Computed values

Hf2TiVN4 (No. 65), (001)-plane biaxial strain: +2% | MACE-MPA-0 (machine-learned potential) | strain-induced change in total energy: 11.63 meV/atom | mean biaxial stress (tension positive): 8.563 GPa
NbTi3O8 (Pmm2) | DFT (r2SCAN) | cell parameter a: 3.858 Å | lattice parameter b: 6.074 Å | cell length c: 8.949 Å | mass density: 2.886 g/cm³ | avg. NN distance r_NN: 1.873 Å | d_min(Ti–first shell): 1.794 Å
Ga2ZnSnO6 (No. 187) | DFT (PBEsol) | V/N: 11.5 Å³ per atom
CdCl2 (No. 166) | GW (G0W0 from PBE) | calculated min. direct gap: 5.594 eV; vs observed: band gap = 6.4 eV (single crystal, near-normal-incidence reflectance)
MnFe3 (No. 187) | SevenNet-0 (machine-learned potential) | V/N: 10.8 Å³ per atom
YLaAl2O6 (P-3m1) | DFT (PBE) (remark: without LO-TO splitting) | highest optical phonon frequency at Γ: 855 cm⁻¹
Co2RuSi (Fm-3m), on the lattice of Co2FeSi | LAK | electronic density of states near the Fermi level (within about 0.2 eV): 0.428 states/eV per atom | average v_F: 5.795 10⁵ m/s | near-E_F spin polarization: -23.77 % | highest spin moment of any atom: 1.751 μ_B
ZnCl2, free-standing 2D crystal | hybrid DFT (HSE06) | ionization energy: 8.86 eV
Si5C3Ge2 (No. 160), +3.38% shear, axes [0001] and [1-100] | PW91 | calculated E_g: 0.00 eV
ordered Si2.5Ge0.5N4 (No. 9), biaxially strained by +2% in the (001) plane, cell otherwise fixed | GFN1-xTB (tight binding) | electron effective mass m*: 1.05 m0
Ge3N4 (No. 220) | PBE+D3 (remark: doubtful: it includes the strain energy of another functional's geometry) | ΔE_f: -0.03 eV atom⁻¹; vs observed: Ge3N4 (phase not stated): formation enthalpy = -65.27 kJ/mol, or -0.09664 eV/atom (298 K)
Ag2V3S6Te (No. 189), +2.4% [1-100] uniaxial strain | PET-OMat-S (machine-learned potential) | V/N: 18.2 Å³ per atom; vs observed: unstrained Ag2V3S6Te (P-62m): volume = 17.74 Å³/atom (293 K, diffraction)
ScPb2SbO6 (P4/mmm) | MACE-MPA-0 (machine-learned potential) | ΔE_f: -1.96 eV atom⁻¹
β-InGaO3, (001)-plane biaxial strain: -1.6% | DFT (LDA) | calculated E_g: 1.63 eV; vs observed: unstrained InGaO3 (β-Ga2O3 type, C2/m): band gap = 3.3 eV (approximate)
SbBPAs (R3m) | DFT (PBEsol) | V/N: 18.1 Å³ per atom
ZrO2 (P42/nmc), at 1.5 GPa | GW (G0W0 from LDA) (remark: doubtful: the result may have an error that comes from the set-up or the analysis) | calculated min. direct gap: 5.713 eV; vs observed: ZrO2 (tetragonal, P42/nmc): smallest direct gap = 5.87 eV (film, nanostructure, 5 nm layers in Al2O3 nanolaminate, Al2O3 absorption subtracted, optical transmission and reflection)